Calculated properties

Within DFT-HSE06, Mg substituting for Ag in Y2Pd5Ag (space group I4/mmm) (1 in 4) (remark: doubtful: it includes the strain energy of another functional's geometry) is found to have a substitutional energy of -0.09 eV.

RhCo3 (space group Pm-3m) was studied in DFT-PBEsol, where its lowest q = 0 optical phonon frequency ν_opt (minus sign if imaginary) equals 143.2 cm^-1.

The neutral point defect Ge_{In} (site 2 of 2) in In2SnGeTe4 (space group P2/m) (32 atoms per supercell) was studied in DFT-r2SCAN, where its average outward displacement of the defect's nearest neighbors equals -0.057 Å and its maximum host-atom displacement equals 0.071 Å.

Within DFT-PBEsol, Sr substituting for Ca in scheelite-type CaMoO4 (space group I41/a) (1 in 4) is found to have a computed largest gap near EF of 3.455 eV and a computed HOMO-LUMO gap of 3.455 eV. Experimentally, undoped CaMoO4 (I41/a) has a band gap of 4.76 eV (single crystal, optical absorption edge).

Within HISS, Ta5W2 (space group R-3m) is found to have a computed band-gap energy of 0.00 eV.

Within DFT-r2SCAN, the point defect Pb_{Bi} in α-Bi (site fraction 1/32) (remark: doubtful) is found to have a substitutional energy of 0.23 eV.

B4AsP3 (space group P-43m) was studied in QSGW, where its energy at which optical absorption first reaches 10 per micrometre equals 4.258 eV, its optical reflectance for 589 nm light equals 25.11 %, its n at 589 nm equals 3.009, its k at 589 nm equals 0.004, its n at 193 nm equals 5.075 and its k at 193 nm equals 1.926.

RbScO2 (space group I-42d) was studied in DFT-r2SCAN, where its electron effective mass equals 0.46 mₑ.

Within DFT-HSE06, Ta3Si(110) surface (space group I-4) (film thickness 14.4 Å) is found to have an electronic density of states near the Fermi level (within about 0.2 eV) of 0.495 states/eV per atom.

Te substituting for Al in NiAl2O4 (space group I41/amd) (1 in 8) was studied in DFT-PBEsol, where its electronic density of states near the Fermi level (within about 0.4 eV) equals 0.378 states/eV per atom, its spin polarization ratio near the Fermi energy equals -99.18 %, its total magnetization of the cell equals 7 Bohr magnetons and its maximum atom-resolved spin moment equals 1.458 Bohr magnetons.

Sr2Ag(110) surface (space group C2/m) (film thickness 12.0 Å) was studied in DFT-PBEsol, where its surface formation energy equals 0.59 J/m².

Na5InO4(001) surface (space group Pmmn) (film thickness 10.9 Å) was studied in DFT-PBEsol, where its CBM depth below vacuum equals 3.18 eV.

Within r2SCAN+D3(BJ)-ATM, a neutral H vacancy in SrAsH (space group R3m) (48-atom cell, from the pure elements) is found to have a defect formation energy of 0.74 eV.

The neutral point defect V_{Se} in a sheet of TeSe2 (36-atom cell, Se-rich growth conditions) was studied in PET-MAD-S 1.6 (machine-learned potential), where its defect formation energy equals 0.80 eV.

Within DFT-r2SCAN, a (110)-oriented film of Mg2Sc3Ni2 (ca. 11 Å thick, in the ordered crystal's own setting) is found to have a computed band-gap energy of 0.00 eV.

Au substituting for Cu (site 1 of 2) in LaCu6In6 (space group C2/m) (1 in 12) was studied in DFT-r2SCAN, where its cell length a equals 10.76 Å, its unit-cell parameter b equals 9.382 Å, its lattice constant c equals 5.446 Å, its ⟨d⟩ from the doped site to its 10 NNs equals 2.866 Å and its change in cell volume per atom equals 1.392 %.